Simulation summary

At the PBE level, the (110) surface of In2PAs (I-42d) (4.3 Å film) shows a VBM depth below vacuum of 5.25 eV.
At the HSE06 level, the (001) surface of CdSb (Pbca) (4.3 Å film) shows a VBM depth below vacuum of 4.82 eV.
According to LDA, the (100) surface of In2GaP2As (Imm2) (4.2 Å film) has a VBM depth below vacuum of 5.48 eV.
According to PBEsol, the (001) surface of KF (Fm-3m) (10.6 Å film) has a VBM depth below vacuum of 6.06 eV. In experiments on KF (Fm-3m), the ionisation energy is 10.44 eV (photoelectric threshold).
At the HSEsol level, $\mathrm{Cr_{W}}$ in a sheet of WSSe (25% Cr substitution) (remark: doubtful) shows a VBM depth below vacuum of 5.55 eV.
According to PBE, the (0001) surface of hexagonal-diamond Ge (10.1 Å slab, dangling bonds saturated with H) has a VBM depth below vacuum of 4.39 eV.
At the rev-vdW-DF2 level, a sheet of SnSSe (P3m1) (2 layers) shows a VBM depth below vacuum of 6.18 eV.
According to PBE, the (11-20) surface of InGaNAs (P3m1) (3.7 Å film) has a VBM depth below vacuum of 5.13 eV.
At the PBE level, a 2D form of BN (Fmm2, no. 42) (2-layer-thick film) shows a VBM depth below vacuum of 5.75 eV.
At the r²SCAN level, the (11-20) surface of MgZnTe2 (R3m) (8.8 Å film) shows a VBM depth below vacuum of 5.79 eV.
According to PW91, the (11-20) surface of Ga$_{2}$NAs (P3m1, no. 156) (7.1 Å slab) has a VBM depth below vacuum of 4.93 eV.
According to PBE, the (0001) surface of beta-Sn$_{3}$N$_{4}$ (3.4 Å slab) has a VBM depth below vacuum of 6.07 eV. In the lab, Sn3N4 (Fd-3m) shows an ionisation energy of 5.9 eV (film).